DFT results

With DFT (r2SCAN), we obtain for the yttrium nickel silicide Y12Ni6Si (Im-3, cubic) a bulk modulus of 61 GPa.
With DFT (r2SCAN), we obtain for Nd3Si2O8Cl (Pnma, orthorhombic) a bulk modulus of 119 GPa.
Calculations on Ge2TeSe (R3m) with r2SCAN+rVV10 yield a bulk modulus of 31 GPa. As measured, Ge2TeSe (alloy, R3m) has a bulk modulus of 43 GPa (synchrotron powder XRD in a diamond anvil cell).
Calculations on CaHf4(PO4)6 (R-3) with DFT (r2SCAN) yield a bulk modulus of 91 GPa.
With DFT (r2SCAN), we obtain for the Mn-Rh compound Mn3Rh (I4/mmm, tetragonal) a bulk modulus of 121 GPa.
Calculations on C6O2F4 (P21/c, monoclinic) with r2SCAN+rVV10 yield a bulk modulus of 15 GPa.
With DFT (r2SCAN), we obtain for AuCrGeSe3 (Cmcm) a bulk modulus of 57 GPa.
Calculations on ThAgAsO (P4/nmm) with DFT (r2SCAN) yield a bulk modulus of 117 GPa.
Calculations on the cesium potassium protactinium sulfide Cs2KPaS4 (P2/m, monoclinic) with r2SCAN+rVV10 yield a bulk modulus of 32 GPa.
With DFT (r2SCAN), we obtain for IrPSe (Pbca) a bulk modulus of 172 GPa.
With DFT (r2SCAN), we obtain for the Ti-In compound Ti4In (Immm, orthorhombic) a bulk modulus of 107 GPa.
With DFT (r2SCAN), we obtain for the Fe-Pt-Sn compound FePt6Sn (P4/mmm, tetragonal) a bulk modulus of 233 GPa.
Calculations on the calcium ruthenium iridium carbide CaRuIrC2 (I-4m2, tetragonal) with DFT (r2SCAN) yield a bulk modulus of 129 GPa.
With DFT (r2SCAN), we obtain for the Mg-Cu-Au compound MgCuAu6 (P4/mmm, tetragonal) a bulk modulus of 141 GPa.
Calculations on the zirconium nickel palladium arsenide Zr3NiPd3As4 (Pm, monoclinic) with DFT (r2SCAN) yield a bulk modulus of 135 GPa.
With r2SCAN+U, we obtain for the magnesium nickel oxide Mg3NiO4 (Cmmm, orthorhombic) a bulk modulus of 178 GPa.
With DFT (r2SCAN), we obtain for the Zr-Fe-Pb compound Zr5FePb3 (P63/mcm, hexagonal) a bulk modulus of 106 GPa.
With DFT (r2SCAN), we obtain for the Sc-Ru-Al compound Sc2RuAl3 (P63/mmc, hexagonal) a bulk modulus of 121 GPa.
Calculations on Ba5Nb2O9(O2) (C2/c, monoclinic) with DFT (r2SCAN) yield a bulk modulus of 83 GPa.
With r2SCAN+U, we obtain for the gallium titanium vanadium oxide GaTiV2O6 (R3, rhombohedral) a bulk modulus of 208 GPa.
Calculations on the scandium titanium niobium germanide Sc2TiNbGe2 (P-4m2, tetragonal) with DFT (r2SCAN) yield a bulk modulus of 113 GPa.
With DFT (r2SCAN), we obtain for the Y-Ir compound Y5Ir2 (C2/c, monoclinic) a bulk modulus of 71 GPa.
With r2SCAN+rVV10, we obtain for C11H10Cl2CuIN2S2 (P-1, triclinic) a bulk modulus of 12 GPa.
With DFT (r2SCAN), we obtain for the manganese thorium nitride MnTh2N3 (Immm, orthorhombic) a bulk modulus of 202 GPa.
Calculations on Mg2Pt2Al3 (C2/m) with DFT (r2SCAN) yield a bulk modulus of 106 GPa.
With DFT (r2SCAN), we obtain for NaYbS2 (R-3m) a bulk modulus of 48 GPa.
Calculations on ZrCl4 (P2/c) with r2SCAN+rVV10 yield a bulk modulus of 13 GPa.
With DFT (r2SCAN), we obtain for the cobalt selenide Co3Se8 (R-3, rhombohedral) a bulk modulus of 81 GPa.
With DFT (r2SCAN), we obtain for the neodymium nickel silicide NdNi9Si2 (I41/amd, tetragonal) a bulk modulus of 186 GPa.
Calculations on the Ti-Nb-Al compound Ti3NbAl2 (P-3m1, trigonal) with DFT (r2SCAN) yield a bulk modulus of 130 GPa.
Calculations on Cu3SnSe3S (Cm, monoclinic) with DFT (r2SCAN) yield a bulk modulus of 71 GPa.
With DFT (r2SCAN), we obtain for the sodium lithium germanide NaLi3Ge2 (Pnma, orthorhombic) a bulk modulus of 31 GPa.